Calculated properties

Crystal  Symmetry  Case  Theory  Remark  Result  experiment
TiPd2Cd  #123  -  MACE-MPA-0 (machine-learned potential)  without LO-TO splitting  top optical phonon 196 cm⁻¹  -
Li2NbBiO6  #146  R3-ordered, unlike-pair fraction 46%  MACE-MPA-0+D3(BJ) (machine-learned potential)  -  volume 12.0 Å³ per atom  -
ordered Hf0.5Zr0.5Ge0.5Sn0.5O4  #82  -  SevenNet-0+D3(BJ) (machine-learned potential)  -  lowest optical phonon at the zone centre (negative if imaginary) 40.20 cm⁻¹  -
TaIrCo2  #123  15 GPa  PBEsol  -  volume 12.1 Å³ per atom  -
cubic LaAlO3  Pm-3m  +0.8% biaxial strain in the (001) plane  PBE  -  energy relative to the unstrained cell 1.640 meV/atom; mean in-plane stress, positive in tension 2.915 GPa  -
K4PbCTe  R3m  -  PBE+D3(BJ)  -  calculated smallest direct gap 0.937 eV  -
Sr5V2Mn3O15  #1  -  r2SCAN  -  net moment 0.04 μB per atom  -
zinc-blende Si0.5Ge0.5  #216  -1.6% (001) biaxial strain  PET-MAD-S 1.6 (machine-learned potential)  -  energy relative to the unstrained cell 4.369 meV/atom; mean in-plane stress, positive in tension -2.138 GPa  -
dhcp Al  P63/mmc  +2% biaxial strain in the (0001) plane  revPBE  without LO-TO splitting  top optical phonon 320 cm⁻¹  -
Pb3ZnS2Se2  P3m1  -  LDA  -  calculated band gap 0.73 eV  -
Li2ZnTiH8  #2  -  PBEsol  -  longest distance from H to its first shell of neighbours 2.332 Å  -
aluminium monoxycarbide  #187  6 GPa  SevenNet-0+D3(BJ) (machine-learned potential)  -  lowest optical phonon at the zone centre (negative if imaginary) 275.1 cm⁻¹  -
cubic SrTiO3  Pm-3m  +2% biaxial strain in the (001) plane  PBE  -  calculated band gap 1.80 eV  unstrained SrTiO3 (Pm-3m): band gap = 3.2 eV (bulk)
rutile titanium(IV) oxide  #136  -  HSE06  -  calculated band gap 3.46 eV  band gap = 3.0 eV (rutile, bulk)
cubic perovskite caesium cadmium fluoride  #221  -  HSE06@PBE  -  calculated band gap 5.34 eV  -
WSSe  -  sheet, -1.6% biaxial strain in its plane  r2SCAN  doubtful  ionization potential 5.96 eV  -
Sr2RuSnO6  #12  -1% [100] uniaxial strain  PBEsol  -  lattice constant a 9.625 Å; lattice constant b 5.615 Å; lattice constant c 5.703 Å; density 6.453 g/cm³; mean distance to the nearest neighbour 2.091 Å; shortest distance from Sn to its first shell of neighbours 2.048 Å  -
platinum monosilicide  #62  lattice parameters set to NiSi values  PBEsol  -  density of states within about 0.2 eV of the Fermi level 0.195 states/eV per atom  -
Cr2CoGa  Fm-3m  -  PBE  -  lattice constant a 5.910 Å; density 7.487 g/cm³; mean distance to the nearest neighbour 2.559 Å; shortest distance from Co to its first shell of neighbours 2.559 Å; longest distance from Co to its first shell of neighbours 2.559 Å  -
HfNb2TiO8  Cmm2  +1.5% biaxial strain in the (010) plane  MACE-MPA-0 (machine-learned potential)  -  energy relative to the unstrained cell 6.897 meV/atom; mean in-plane stress, positive in tension 5.944 GPa  -
lead(II) titanate  #99  -  r2SCAN+SOC  -  hole mass (harmonic mean over directions) 0.520 m_e  -
HfW2S3Se3  -  sheet, +1.5% biaxial strain in its plane  PBEsol  -  lowest optical phonon at the zone centre (negative if imaginary) 60.28 cm⁻¹  -
Co9Al2Ge  #164  -  SevenNet-l3i5 (machine-learned potential)  without LO-TO splitting  top optical phonon 299 cm⁻¹  -
tantalum disulphide  -  two-dimensional (2D) nanosheet, in-plane ε_xx = ε_yy = +0.75%  PBEsol  -  lowest optical phonon at the zone centre (negative if imaginary) 220.2 cm⁻¹  -
MoCo9  #187  -  PBEsol  -  density of states within about 0.2 eV of the Fermi level 0.938 states/eV per atom; spin polarisation near the Fermi level -41.04 %; largest spin moment on one atom 1.665 μB  -
HgTe  P3221  -  GLLB-SC  -  calculated smallest direct gap 1.341 eV  HgTe (zincblende, F-43m): band gap = 0.0 eV (298 K, zero-gap, direct)
NiSnO2Cl2  -  sheet  HSEsol  -  largest spin moment on one atom 1.660 μB  -
yttrium monoaluminate  #167  -  LDA  -  calculated band gap 5.06 eV  -
cesium hexachlororhenate(IV)  #225  -  PBEsol  -  largest spin moment on one atom 2.286 μB  -
lithium indate  #141  (001)-plane biaxial strain: +2.4%, cell clamped out of plane  PBE  -  static permittivity 37.0  -
Ce2BiO2  #139  -  PET-OMat-S (machine-learned potential)  -  volume 21.3 Å³ per atom  volume = 22.35 Å³/atom (diffraction)
Ca4ScNbSe8  C2/m  -  PET-MAD-S 1.6 (machine-learned potential)  without LO-TO splitting  top optical phonon 306 cm⁻¹  -